* tetragonal CuScO₂ (P4/mmm): RPBE+U electronic DOS in a window of about ±0.2 eV centered on the Fermi energy 0.304 states/eV per atom, mean magnitude of the group velocity on the Fermi surface 4.861 10⁵ m/s
* orthorhombic PbTiCSn (Pmm2): DFT-LDA (remark: doubtful) mean magnitude of the group velocity on the Fermi surface 4.066 10⁵ m/s
* BaPbF4 (P4/nmm): SevenNet-0+D3(BJ) (machine-learned potential) min. optical phonon freq. at Γ (imag. as negative) -37.51 cm^-1
* rhombohedral In₅NAs₄ (R3m): MACE-MPA-0 (machine-learned potential) elastic constant C44 17.59 GPa, Poisson's ratio (Voigt–Reuss–Hill average) 0.351, empirically estimated Vickers hardness 2.964 GPa, polycrystalline longitudinal sound velocity 3.935 km s⁻¹, shear sound speed (polycrystalline) 1.887 km s⁻¹, Debye temperature ΘD from the average sound velocity 211.2 K
* monoclinic Sr₂HfSnO₆ (C2/m), at 12 GPa: DFT (PBEsol) distance from O to its farthest first-shell neighbor 2.024 Å, volume change -6.213 %
* tetragonal AlBN₂ (P-4m2), +1% biaxial strain in the (100) plane: DFT (PBEsol) (remark: doubtful) direction-averaged hole mass mh (harmonic mean) 0.714 m_e
* zincblende GaBi: PBE+D3 electronic DOS in a window of about ±0.2 eV centered on the Fermi energy 0.106 states/eV per atom, Hill-averaged shear modulus GH 21.28 GPa, Young's modulus E in the Hill approximation 54.36 GPa, elastic constant C11 59.39 GPa, elastic constant C12 31.39 GPa, elastic constant C44 28.17 GPa
* hexagonal Nb₂CO (P-6m2): DFT (PBEsol) formation energy per atom -1.31 eV atom⁻¹
* ferroelectric LiNbO₃ (R3c), started as R3c: SevenNet-0 (machine-learned potential) formation energy per atom -2.51 eV atom⁻¹ [experimental value: formation enthalpy = -1342 kJ/mol (rhombohedral, powder, 298 K, oxide melt solution calorimetry with thermochemical cycle)]
* HfPtSe₄, freestanding sheet: DFT (PBEsol) mean distance to the closest neighbouring atom 2.554 Å, thickness d from the bottommost to the topmost atom 3.172 Å, length of lattice vector a 3.705 Å, lattice constant b 6.091 Å, mean bond length between the Pt site and its 6 nearest neighbours 2.532 Å
* CdSnO2 (P4/nmm), at 1 GPa: r2SCAN+D3(BJ) volume change -2.358 %
* rhombohedral YLaAl₂O₆ (R3): LAK direction-averaged hole mass mh (harmonic mean) 1.986 m_e
* Al4P2AsSb (Pmm2), -1% uniaxial strain along [010]: DFT-LDA V/N 22.4 Å³/atom
* orthorhombic CoFe (Imma), +1.6% biaxial strain in the (001) plane, other dimensions held: DFT (PBEsol) electronic DOS in a window of about ±0.2 eV centered on the Fermi energy 0.718 states/eV per atom, mean magnitude of the group velocity on the Fermi surface 3.694 10⁵ m/s, degree of spin polarisation around EF -59.69 %, largest on-site spin moment 2.636 μ_B, strain energy 8.425 meV/atom, average of the two in-plane principal stresses (tension taken as positive) 7.692 GPa [experimental value: unstrained Fe0.5Co0.5 (alloy): ordered moment = 2.9 μB (for Fe, neutron diffraction)]
* monoclinic WSTe (Cm): HSE06 hybrid DFT theoretical minimum vertical band gap 1.876 eV
* MnP-type PtGe (Pnma): r2SCAN meta-GGA electronic DOS in a window of about ±0.2 eV centered on the Fermi energy 0.236 states/eV per atom
* MnCoS (F-43m): DFT (PBEsol) V/N 12.7 Å³/atom
* cubic Cs₂Te (Fm-3m): PET-OMAD-S+D3(BJ) (machine-learned potential) V/N 52.8 Å³/atom
* rhombohedral TiBiFe₂O₆ (R3), +1.5% biaxial strain in the (0001) plane: SevenNet-l3i5 (machine-learned potential) strain energy 4.233 meV/atom, average of the two in-plane principal stresses (tension taken as positive) 3.720 GPa
* trigonal TaWSSe₃ (P3m1), -3.6% biaxial strain in the (11-20) plane, other dimensions held: rVV10 theoretical band gap 0.00 eV
* orthorhombic PtNiSi₂ (Pmn2₁), +4.5% biaxial strain in the (010) plane, other dimensions held: DFT (PBEsol) theoretical band gap 0.00 eV
* K2Ni2O3F2 (C2/m): r2SCAN meta-GGA net magnetization 0.00 μB/atom
* hexagonal Ni₂HgSn (P-6m2): PET-OMat-S (machine-learned potential) V/N 17.6 Å³/atom
* trigonal Sn₃Ge₄Si₅ (P3m1), -0.5% biaxial strain in the (0001) plane: GFN1-xTB (tight binding) strain energy 0.479 meV/atom, average of the two in-plane principal stresses (tension taken as positive) -0.600 GPa
* orthorhombic LuCoSn (Pnma): DFT (PBE) net magnetization 0.00 μB/atom
* MgSiAs2 (I-42d), on the lattice of MgSiP2: HSE06@PBE theoretical minimum vertical band gap 1.416 eV [experimental value: unstrained MgSiAs2 (I-42d): band gap = 1.83 eV]
* hexagonal CoRhAl₆ (P-6m2): DFT (PBE) V/N 14.8 Å³/atom
* monoclinic SiO₂ (C2), +2% biaxial strain in the (001) plane, other dimensions held: non-SCC DFTB (tight binding) strain energy 6.105 meV/atom, average of the two in-plane principal stresses (tension taken as positive) 2.983 GPa
* monoclinic HfSSe (P2/m), -1% uniaxial strain along [001]: rev-vdW-DF2 strain energy 0.934 meV/atom, σ_uniaxial (tensile > 0) -1.261 GPa
* rhombohedral Mn₂Fe₄HgGe (R-3m): r2SCAN meta-GGA (remark: not the ground state; doubtful: it includes the strain energy of another functional's geometry) formation energy per atom 0.32 eV atom⁻¹
* monoclinic ordered Zr₀.₅Ti₀.₅O₂ (Pc), -3.6% biaxial strain in the (010) plane, other dimensions held: DFT-LDA (remark: doubtful) direction-averaged hole mass mh (harmonic mean) 1.964 m_e
* hexagonal TiHfSi (P6₃/mmc): DFT (PBEsol) theoretical band gap 0.00 eV